Simulation summary

| compound | space group | experiment | method | result |
|---|---|---|---|---|
| potassium dithiomolybdate | No. 15 | - | r2SCAN | electronic permittivity 3.50 |
| Cs₂Hg₃Sn₂S₈ | No. 2 | - | r2SCAN | electronic permittivity 5.08 |
| RbKSiF₆ | No. 216 | - | r2SCAN | electronic permittivity 1.87; lowest optical vibration 75 cm⁻¹; highest vibration at Γ, with the longitudinal shift 797 cm⁻¹; polar coupling factor 1/ε∞ − 1/ε0 0.342 |
| ThNCl | P4/nmm | - | r2SCAN | electronic permittivity 5.45; lowest optical vibration at Γ 93 cm⁻¹; highest vibration at Γ, with the longitudinal shift 632 cm⁻¹; lowest polar vibration 93 cm⁻¹; static birefringence 1.80 |
| Tl₂SeI₂Br₄ | No. 87 | - | r2SCAN | electronic permittivity 6.46 |
| cubic perovskite sodium magnesium fluoride | - | - | r2SCAN | electronic permittivity 1.87; lowest optical vibration -47 cm⁻¹; highest vibration at Γ, with the longitudinal shift 647 cm⁻¹ |
| Hf3H2F10 | P-1 | - | r2SCAN | electronic permittivity 3.01; lowest optical vibration 77 cm⁻¹; highest vibration at Γ, with the longitudinal shift 1583 cm⁻¹; largest principal refractive index 1.87; largest principal Born charge of Hf 6.04 e |
| Li3AuTe2 | R-3c | - | r2SCAN | electronic permittivity 6.95 |
| CaLaNSe | No. 160 | - | r2SCAN | electronic permittivity 6.61; lowest optical vibration at Γ 98 cm⁻¹; highest vibration at Γ, with the longitudinal shift 453 cm⁻¹ |
| PbGa₂SiS₆ | No. 1 | - | r2SCAN | electronic permittivity 5.98 |
| NaAgSn2Te3 | R3m | - | r2SCAN | electronic permittivity 19.58 |
| CsLiMoO4 | F-43m | electronic permittivity = 2.468 (cubic, point group -43m, single crystal, prism coupling with Sellmeier fit) | r2SCAN | electronic permittivity 2.46; lowest optical vibration at Γ -72 cm⁻¹; highest vibration at Γ, with the longitudinal shift 962 cm⁻¹ |